Calculated properties

Calculations on stishovite (silicon dioxide) with r²SCAN yield a calculated minimum direct band gap of 5.956 eV. Experimentally, it has an optical gap of 8.75 eV (single crystal, 290 K, optical absorption threshold).
Calculations on an atomically thin sheet of ordered GaSe0.5S0.5 [P3m1] (3 layers thick) with HSE06@PBE yield a calculated minimum direct band gap of 2.145 eV.
Calculations on the (11-20) surface of InAlN2 [R3m] (9.9 Å film) with HSE06@PBE yield a calculated minimum direct band gap of 2.026 eV. Experiment gives Al0.5In0.5N (alloy, wurtzite, P63mc) an optical gap of 2.56 eV (film, sputtered on sapphire, degenerate n-type 10^20-10^21 cm-3, Burstein-Moss shifted).
With PBE0@PBE, we obtain for a (110) slab of Br1 Cl2 Na3 [I4/mmm] (5.7 Å slab) a calculated minimum direct band gap of 6.762 eV.
Calculations on a (11-20) slab of Ga1 In1 N3 Sc1 [P3m1] (6.3 Å slab) with GGA-PBEsol (remark: doubtful: the gap is so narrow that the bands may be crossed or inverted) yield a calculated minimum direct band gap of 0.021 eV.
With PBEsol+D3, we obtain for ordered In0.5Ga0.5Se [Cm] (remark: doubtful: it relaxed to a cell whose proportions differ from the given one's by over 8%) a calculated minimum direct band gap of 0.921 eV.
Calculations on ordered W0.5Mo0.5SSe [Cm] with r²SCAN yield a calculated minimum direct band gap of 1.519 eV. As measured, W0.5Mo0.5SSe (alloy, P63/mmc) has an optical gap of 1.74 eV (nanostructure, UV-Vis absorbance).
With optB88-vdW, we obtain for an atomically thin sheet of tungsten disulphide [P63/mmc] (1L) a calculated minimum direct band gap of 1.934 eV. In the lab, bulk WS2 (P63/mmc) shows a smallest direct gap of 2.0 eV (300 K, A exciton transition energy, exciton binding not added).
Calculations on a sheet of Sb2Se3 [Pnma] (2 layers) with PBE+D3(BJ) yield a calculated minimum direct band gap of 0.869 eV. As measured, bulk Sb2Se3 (Pnma) has a smallest direct gap of 1.22 eV.
With PBE+D3, we obtain for an atomically thin sheet of Ge1 Se6 Sn2 [C2/m] (2 layers thick) a calculated minimum direct band gap of 0.252 eV.
With PBE+D3(BJ), we obtain for a sheet of ZrSn3Se8 [P-3m1] (2 layers) a calculated minimum direct band gap of 0.328 eV.
Calculations on a (100) slab of Al2 Ga1 N1 P2 [Imm2] (5.4 Å slab) with DFT-LDA yield a calculated minimum direct band gap of 0.377 eV.
Calculations on Bi1 S1 Sb1 Te2 [R3m] with HSE03 yield a calculated minimum direct band gap of 0.615 eV.
Calculations on a (001) slab of tin(IV) sulfide [Fd-3m] (5.2 Å slab) with HSE06@PBE yield a calculated minimum direct band gap of 2.317 eV. Measurements on bulk SnS2 (P-3m1) find a smallest direct gap of 2.88 eV (optical measurement).
With HSE06@PBE, we obtain for a (110) slab of indium pyrosilicate [C2/m] (15.7 Å slab) a calculated minimum direct band gap of 4.070 eV.
Calculations on an atomically thin sheet of diarsenic trioxide [P21/c] (2 layers thick) with DFT-LDA yield a calculated minimum direct band gap of 3.559 eV. Experiment gives bulk As2O3 (monoclinic, P21/c) a band gap of 4.0 eV.
With GGA-PBE, we obtain for a (001) slab of zinc metaphosphate [C2/c] (9.5 Å slab) a calculated minimum direct band gap of 2.423 eV.
Calculations on the (11-20) surface of InGaMgO4 [R3m] (5.0 Å film) with PBE+D3 yield a calculated minimum direct band gap of 1.727 eV.
Calculations on ordered GeS0.5Te0.5 [Cm] with HSE06@PBE yield a calculated minimum direct band gap of 1.068 eV.
Calculations on a (11-20) slab of CuPt-ordered In0.5Ga0.5As [R3m] (8.3 Å slab) with GGA-PBEsol yield a calculated minimum direct band gap of 1.025 eV. Experimentally, In0.5Ga0.5As (alloy, F-43m) has a band gap of 0.72 eV (polycrystal, 300 K, direct, n = 5e16 to 2.5e18 cm-3, photoconductivity).
Calculations on a (11-20) slab of ordered Cd0.5Zn0.5Te [P3m1] (13.3 Å slab) with PBE0@PBE yield a calculated minimum direct band gap of 2.856 eV.
With HSE06@PBE, we obtain for a (110) slab of zinc-blende tin monocarbide (slab thickness 8.9 Å, H-passivated) a calculated minimum direct band gap of 2.632 eV.
Calculations on Mo1 S1 Te1 [Cm] with HSE06@PBE yield a calculated minimum direct band gap of 1.665 eV.
With HSE06@PBE, we obtain for As2 Ga3 P1 [Imm2] a calculated minimum direct band gap of 1.682 eV.
With HSE06@PBE, we obtain for a (100) slab of lithium zinc thiophosphate [I-4] (5.7 Å slab) a calculated minimum direct band gap of 4.014 eV.
Calculations on a (100) slab of t-zirconium oxide (10.8 Å slab) with PBE0@PBE yield a calculated minimum direct band gap of 6.183 eV. When ZrO2 (tetragonal, P42/nmc) is measured, the smallest direct gap is 5.87 eV (film, nanostructure, 5 nm layers in Al2O3 nanolaminate, Al2O3 absorption subtracted, optical transmission and reflection).
Calculations on Al1 In2 P3 [Imm2] with HSE06@PBE yield a calculated minimum direct band gap of 2.134 eV.
Calculations on a (100) slab of CsAuBr3 perovskite [I4/mmm] (7.9 Å slab) with revTPSS yield a calculated minimum direct band gap of 1.528 eV. Measurements on bulk CsAuBr3 (distorted perovskite, I4/mmm) find an optical gap of 1.6 eV (optical reflectivity).
Calculations on a (010) slab of ordered ZnS0.5Se0.5 [Cm] (5.8 Å slab) with GGA-PBEsol yield a calculated minimum direct band gap of 2.198 eV.
With GGA-PBEsol, we obtain for the (110) surface of PbSnTe2 [P4/mmm] (9.5 Å film) a calculated minimum direct band gap of 0.224 eV.
Calculations on a (110)-oriented film of S4 Sn1 Ti1 (thickness t ≈ 8 Å (ordered-cell indices), Se substitution at the outermost S sites) with HSE yield a calculated minimum direct band gap of 1.352 eV.
With DFT-LDA, we obtain for a (100) slab of ordered Ge0.75Si0.25 [P-4m2] (slab thickness 13.9 Å, H-passivated) a calculated minimum direct band gap of 0.817 eV.